Computed values

Cs<sub>2</sub>Ge<sub>3</sub>Te<sub>5</sub> [C2/m], point defect Ba<sub>Cs</sub>, 1 in every 6 substituted by r2SCAN+rVV10 (remark: doubtful: it includes the strain energy of another functional's geometry) -> substitution energy -1.4 eV
Ga<sub>2</sub>GeO<sub>5</sub> [Cmcm] by TM (remark: doubtful: it includes the strain energy of another functional's geometry) -> energy of formation -1.8 eV per atom
In<sub>3</sub>Se<sub>2</sub>S<sub>2</sub> [Imma] by HSE06 -> volume 26 Å³ per atom
NbMoN<sub>2</sub> [Pmma], neutral point defect Vac<sub>N</sub> (next to 4 Mo and 2 Nb), supercell size: 32 atoms by r2SCAN -> density of states within about 0.4 eV of the Fermi level 0.408 states/eV per atom
Al$_{4}$Mn$_{3}$YO$_{12}$ [Im$\bar{3}$, #204], Ge$_{\mathrm{Mn}}$ defect, 1 in every 6 substituted by r2SCAN (remark: not the ground state) -> net spin moment of the cell 21 μB, largest spin moment on one atom 4.492 μB
(001)-oriented Zr<sub>2</sub>N surface [I4<sub>1</sub>/amd], 7.1 Å thick film by r2SCAN -> work function 3.3 eV
Sb2Se2Te [R3m] by PBE0 -> calculated widest gap near the Fermi level 1.105 eV, calculated gap between filled and empty levels 1.105 eV
(110)-oriented La<sub>4</sub>CSe<sub>3</sub> surface [P2/c], 10.7 Å thick film by HSE06 -> work function 2.3 eV
GdCu<sub>2</sub>Si<sub>2</sub> [I4/mmm] by r2SCAN -> density of states within about 0.2 eV of the Fermi level 0.230 states/eV per atom, spin polarisation near the Fermi level -2.83 %, largest spin moment on one atom 6.810 μB [measured: ordered moment 7.2 μB (for Gd, give or take 0.4, at 2 K)]
NbRu2Al [Fm-3m], Zr substituting for Nb, 1 in 8 by r2SCAN+rVV10 -> substitution energy -0.2 eV
ZrIr2Zn [Fm-3m], (110) surface, 8.9 Å film by r2SCAN -> surface energy 2.1 J/m²
cinnabar-type mercuric selenide, point defect Pt<sub>Hg</sub>, 1 in every 12 substituted by vdW-DF-C09 (remark: doubtful: it includes the strain energy of another functional's geometry) -> substitution energy 1.0 eV